Calculated properties

Formula  Space group  Case  Method  Remark  Result  observed
ordered Mg$_{0.5}$Zn$_{0.5}$O  P3m1  (0001) plane strained biaxially by -1.5%  HSE06@PBE  -  computed smallest direct gap 3.596 eV  Mg0.5Zn0.5O (alloy, P63mc): band gap = 4.5 eV (film)
CuTi  P$\bar{6}$m2  -  PBE  -  lattice constant a 2.704 Å; lattice constant c 4.557 Å; density 6.410 g/cm³; mean distance to the nearest neighbour 2.704 Å  CuTi (amorphous): density = 6.25 g/cm³
ordered Mg$_{0.5}$Hg$_{0.5}$Cl$_2$  -  ultrathin sheet  HSE06  -  computed band gap 4.18 eV  -
NiAs-type PtBi  P63/mmc  -  PBEsol  without LO-TO splitting  highest zone-center phonon frequency 172 cm-1  -